r2SCAN meta-GGA run on Ge11C in P3m1 finished: crystal density = 5.320 g/cm^3, average distance from each atom to its closest neighbor = 2.338 Å, lattice constant a = 3.908 Å, c-axis lattice parameter = 19.14 Å, ⟨d⟩ from the C site to its 4 NNs = 2.241 Å
DFT (PBE) run on Ga5AlAs3Sb3 in P3m1 finished: crystal density = 4.978 g/cm^3, average distance from each atom to its closest neighbor = 2.555 Å, lattice constant a = 4.221 Å, c-axis lattice parameter = 20.88 Å, ⟨d⟩ from the As site to its 4 NNs = 2.541 Å
DFT (PBE) run on GaAl5P5Sb in Cm finished: crystal density = 2.998 g/cm^3, average distance from each atom to its closest neighbor = 2.404 Å, lattice constant a = 17.30 Å, b lattice parameter = 3.976 Å, c-axis lattice parameter = 7.961 Å, cell angle beta (conventional cell) = 103.2 degrees
DFT (PBE) run on NiFe2 in I4/mmm finished: crystal density = 8.230 g/cm^3, average distance from each atom to its closest neighbor = 2.490 Å, lattice constant a = 2.490 Å, c-axis lattice parameter = 11.09 Å, ⟨d⟩ from the Ni site to its 8 NNs = 2.506 Å
DFT (PBE) run on ordered Cd0.5Zn0.5Te in P63mc finished: crystal density = 5.465 g/cm^3, average distance from each atom to its closest neighbor = 2.727 Å, lattice constant a = 4.520 Å, c-axis lattice parameter = 14.87 Å, ⟨d⟩ from the Te site to its 4 NNs = 2.777 Å
DFT (PBEsol) run on hcp lutecium finished: crystal density = 10.43 g/cm^3, average distance from each atom to its closest neighbor = 3.346 Å, lattice constant a = 3.463 Å, c-axis lattice parameter = 5.366 Å, ⟨d⟩ from the Lu site to its 12 NNs = 3.404 Å [lab value: density = 9.835 g/cm³ (hcp), a = 3.51 Å (hexagonal)]
r2SCAN meta-GGA run on 2H-carborundum finished: crystal density = 3.223 g/cm^3, average distance from each atom to its closest neighbor = 1.882 Å, lattice constant a = 3.074 Å, c-axis lattice parameter = 5.047 Å, ⟨d⟩ from the C site to its 4 NNs = 1.886 Å [lab value: density = 3.2 g/cm³ (2H wurtzite, single crystal, X-ray density, X-ray diffraction), a = 3.082, c = 5.039 Å (α, hexagonal)]
DFT (PBEsol) run on NaCl-type rubidium hydride, -2% biaxial strain in the (001) plane finished: crystal density = 2.884 g/cm^3, average distance from each atom to its closest neighbor = 2.894 Å, minimum first-shell coordination distance d_min of Rb = 2.894 Å, longest Rb bond length in the first coordination shell = 2.972 Å, εzz (z normal to the (001) plane) = 0.625 % [lab value: unstrained RbH (rock-salt, Fm-3m): density = 2.59 g/cm³]
DFT (PBE) run on HfGeO4 in P-4m2 finished: crystal density = 8.038 g/cm^3, average distance from each atom to its closest neighbor = 1.954 Å, lattice constant a = 3.454 Å, c-axis lattice parameter = 5.458 Å, ⟨d⟩ from the Ge site to its 4 NNs = 1.929 Å
DFT (PBE) run on TiWAl6 in P4/mmm finished: crystal density = 5.294 g/cm^3, average distance from each atom to its closest neighbor = 2.701 Å, lattice constant a = 3.820 Å, c-axis lattice parameter = 8.461 Å, ⟨d⟩ from the W site to its 12 NNs = 2.802 Å
DFT (PBEsol) run on ferrosoferric oxide (Fe3O4) in F-43m finished: crystal density = 5.339 g/cm^3, average distance from each atom to its closest neighbor = 1.924 Å, lattice constant a = 8.321 Å, average first-shell bond length around the Fe site = 1.997 Å [lab value: a = 8.394 Å (diffraction); Fe3O4 (magnetite, inverse spinel, Fd-3m): density = 5.18 g/cm³]
DFT (PBE) run on Y4Pd4InBi in P4/m finished: crystal density = 8.059 g/cm^3, average distance from each atom to its closest neighbor = 2.880 Å, lattice constant a = 7.751 Å, c-axis lattice parameter = 3.790 Å, ⟨d⟩ from the In site to its 4 NNs = 2.983 Å
DFT (PBE) run on tantalum diarsenide (TaAs2) in C2/m finished: crystal density = 9.983 g/cm^3, average distance from each atom to its closest neighbor = 2.624 Å, lattice constant a = 9.445 Å, b lattice parameter = 3.421 Å, c-axis lattice parameter = 7.843 Å, cell angle beta (conventional cell) = 119.7 degrees [lab value: density = 10.34 g/cm³ (NbAs2 type, X-ray density, X-ray diffraction), a = 9.337, b = 3.385, c = 7.771 Å (monoclinic OsGe2-type, C2/m setting, powder XRD, on the paper's own axes)]
r2SCAN meta-GGA run on cubic perovskite rubidium manganese trifluoride, +1.6% biaxial strain in the (001) plane finished: crystal density = 4.256 g/cm^3, average distance from each atom to its closest neighbor = 2.294 Å, minimum first-shell coordination distance d_min of Rb = 2.996 Å, longest Rb bond length in the first coordination shell = 3.036 Å, εzz (z normal to the (001) plane) = -1.094 % [lab value: unstrained RbMnF3 (cubic perovskite, Pm-3m): density = 4.317 g/cm³ (300 K, X-ray density)]
DFT (PBE) run on Lu2CuGa8 in P4/mmm finished: crystal density = 8.020 g/cm^3, average distance from each atom to its closest neighbor = 2.759 Å, lattice constant a = 4.312 Å, c-axis lattice parameter = 10.81 Å, ⟨d⟩ from the Cu site to its 8 NNs = 2.543 Å
DFT-LDA run on ordered Al0.25Ga0.75As in Cc finished: crystal density = 4.981 g/cm^3, average distance from each atom to its closest neighbor = 2.435 Å, lattice constant a = 7.939 Å, b lattice parameter = 13.76 Å, c-axis lattice parameter = 7.653 Å, cell angle beta (conventional cell) = 121.2 degrees
DFT (PBEsol) run on ordered ZnS0.6Se0.4 in I-4m2 finished: crystal density = 4.723 g/cm^3, average distance from each atom to its closest neighbor = 2.359 Å, lattice constant a = 3.869 Å, c-axis lattice parameter = 27.29 Å, ⟨d⟩ from the Zn site to its 4 NNs = 2.368 Å
PBE+D3(BJ) run on WSSe in P-6m2 finished: crystal density = 8.782 g/cm^3, average distance from each atom to its closest neighbor = 2.472 Å, lattice constant a = 3.214 Å, c-axis lattice parameter = 12.47 Å, ⟨d⟩ from the W site to its 6 NNs = 2.472 Å
DFT (PBEsol) run on Hf4Co7Ge6 in Im-3m, +2.4% biaxial strain in the (110) plane finished: crystal density = 10.79 g/cm^3, average distance from each atom to its closest neighbor = 2.473 Å, minimum first-shell coordination distance d_min of Co = 2.368 Å, longest Co bond length in the first coordination shell = 2.539 Å, εzz (z normal to the (110) plane) = -1.382 %
DFT (PBEsol) run on chalcopyrite AgAlS2 in I-42d finished: crystal density = 3.983 g/cm^3, average distance from each atom to its closest neighbor = 2.327 Å, lattice constant a = 5.632 Å, c-axis lattice parameter = 10.46 Å, ⟨d⟩ from the S site to its 4 NNs = 2.388 Å [lab value: density = 3.94 g/cm³ (chalcopyrite), a = 5.707, c = 10.28 Å (chalcopyrite, 298 K)]
DFT (PBE) run on ZnO in F-43m (remark: doubtful) finished: crystal density = 5.449 g/cm^3 [lab value: ZnO (P63mc): density = 5.6 g/cm³ (pigment)]
DFT (PBEsol) run on Cd2SeTe in P2 finished: crystal density = 6.554 g/cm^3, average distance from each atom to its closest neighbor = 2.695 Å, lattice constant a = 7.539 Å, b lattice parameter = 4.347 Å, c-axis lattice parameter = 10.00 Å, cell angle beta (conventional cell) = 90.02 degrees
DFT (PBE) run on zirconium oxide (ZrO2) in Pbca finished: crystal density = 5.019 g/cm^3, average distance from each atom to its closest neighbor = 2.068 Å, lattice constant a = 5.597 Å, b lattice parameter = 10.01 Å, c-axis lattice parameter = 5.820 Å, ⟨d⟩ from the Zr site to its 6 NNs = 2.116 Å [lab value: ZrO2 (phase not stated): density = 6.1 g/cm³ (ceramic, approximate value)]
DFT (PBE) run on HgMnTe2 in R3m (remark: not the ground state) finished: crystal density = 6.198 g/cm^3, average distance from each atom to its closest neighbor = 2.771 Å, lattice constant a = 4.618 Å, c-axis lattice parameter = 22.23 Å, ⟨d⟩ from the Hg site to its 4 NNs = 2.868 Å
DFT-LDA run on titanium mononitride (TiN), -0.5% uniaxial strain along [001] finished: crystal density = 5.659 g/cm^3, average distance from each atom to its closest neighbor = 2.078 Å, minimum first-shell coordination distance d_min of Ti = 2.078 Å, longest Ti bond length in the first coordination shell = 2.090 Å, average transverse strain = 0.092 % [lab value: unstrained TiN (Fm-3m): density = 5.43 g/cm³ (theoretical density)]
r2SCAN meta-GGA run on In3Na5O4 in P2 finished: crystal density = 3.898 g/cm^3, average distance from each atom to its closest neighbor = 2.124 Å, lattice constant a = 4.221 Å, b lattice parameter = 7.999 Å, c-axis lattice parameter = 6.608 Å, cell angle beta (conventional cell) = 92.08 degrees
rev-vdW-DF2 run on boron monoarsenide (BAs) in P63/mmc finished: crystal density = 3.886 g/cm^3, average distance from each atom to its closest neighbor = 1.948 Å, lattice constant a = 3.375 Å, ⟨d⟩ from the As site to its 3 NNs = 1.948 Å [lab value: BAs (zincblende, F-43m): density = 5.22 g/cm³ (300 K)]
DFT (PBE) run on gallium(III) antimonide (GaSb) finished: crystal density = 5.309 g/cm^3, average distance from each atom to its closest neighbor = 2.689 Å, lattice constant a = 6.211 Å, ⟨d⟩ from the Ga site to its 4 NNs = 2.689 Å [lab value: density = 5.6137 g/cm³ (single crystal, 298 K), a = 6.095 Å (diamond-like)]
DFT (PBEsol) run on CsCl-type RhFe finished: crystal density = 10.11 g/cm^3, average distance from each atom to its closest neighbor = 2.568 Å, lattice constant a = 2.965 Å, ⟨d⟩ from the Rh site to its 8 NNs = 2.568 Å [lab value: a = 2.987 Å (CsCl, antiferromagnetic phase)]
r2SCAN meta-GGA run on ordered In0.2Ga0.8Sb in R3m finished: crystal density = 5.521 g/cm^3, average distance from each atom to its closest neighbor = 2.671 Å, lattice constant a = 4.401 Å, c-axis lattice parameter = 53.94 Å, ⟨d⟩ from the Ga site to its 4 NNs = 2.676 Å
DFT (PBEsol) run on Ta3CN2 in Imm2 finished: crystal density = 14.05 g/cm^3, average distance from each atom to its closest neighbor = 2.086 Å, lattice constant a = 5.820 Å, b lattice parameter = 9.007 Å, c-axis lattice parameter = 5.258 Å
r2SCAN meta-GGA run on Zr3GeO8 in Amm2 finished: crystal density = 5.924 g/cm^3, average distance from each atom to its closest neighbor = 1.963 Å, lattice constant a = 3.613 Å, b lattice parameter = 6.873 Å, c-axis lattice parameter = 10.71 Å, ⟨d⟩ from the Ge site to its 4 NNs = 1.897 Å